rhombohedral CsGdSe2 in R-3m; r2SCAN+rVV10; net magnetic moment 0.00 μB/atom
orthorhombic Cs2Ni3Se4 in Fmmm; r2SCAN meta-GGA; energy to give off solid Se 1.07 eV per atom; mass that the first step gives off as Se 31.3 %
orthorhombic Cr2O3F in Amm2; r2SCAN+U; largest atomic moment 2.19 μB; magnetisation 0.97 T; size of the spin polarisation at Fermi level 100 %; lead of parallel spins over the best other order 10 meV per magnetic atom
hexagonal TlCo2SbO6 in P6_3/m, treated as non-magnetic; r2SCAN meta-GGA; volume 14.7 Å³/atom
rhombohedral Tm3ScS6 in R-3; r2SCAN meta-GGA (remark: 4f moments left out); net magnetic moment 0.00 μB/atom
trigonal Li3Be2In2F13 in P312; r2SCAN meta-GGA; volume 13.1 Å³/atom
tetragonal Os5Al4 in I4/mmm; r2SCAN meta-GGA; net magnetic moment 0.00 μB/atom
ScPt2In in R-3m; r2SCAN meta-GGA; volume 17.8 Å³/atom
rhombohedral Mn5F12 in R-3; r2SCAN+U; computed least direct gap 1.01 eV
orthorhombic Na4Mn4P3N in Cmcm; r2SCAN meta-GGA; largest atomic moment 3.72 μB; magnetisation 0.00 T; lead of parallel spins over the best other order -530.2 meV per magnetic atom
CaThNi4 in F-43m; GGA-PBEsol; net magnetic moment 0.00 μB/atom
tetragonal lutetium hydride oxide in P4/nmm; r2SCAN meta-GGA; formation energy -2.33 eV/atom
orthorhombic RbYCdO3 in Cmcm; r2SCAN+rVV10; formation energy -2.28 eV/atom
monoclinic germanium monoarsenide; HSE06 hybrid DFT; computed band gap 0.74 eV; vs lab value: band gap = 0.8 eV (monoclinic layered, single crystal, 77 K, scanning tunnelling spectroscopy)
orthorhombic chromium diphosphide in Cmc2_1, treated as non-magnetic; GGA-PBE; density 4.90 g/cm³; cohesive energy 4.12 eV/atom; states at Fermi level 0.11 per eV per atom
Ba2Sb in I4/mmm; r2SCAN meta-GGA; volume 43.6 Å³/atom